We ran r²SCAN on V3Co2 (C2/c, No. 15) and found that its density of states within about 0.2 eV of the Fermi level is 1.142 states/eV per atom.
We ran PET-OMAD-S (machine-learned potential) on GeBi2S2Te2 (Imm2, No. 44) and found that its volume is 28.9 Å³/atom.
When SnPS3 (R-3, No. 148) is calculated with rev-vdW-DF2, the volume is 24.0 Å³/atom. Experiment gives SnPS3 (P21/c) a volume of 22.66 Å³/atom (diffraction).
We ran vdW-DF-cx on CdAlSbSe (R3m, No. 160) and found that its formation energy is -0.38 eV/atom.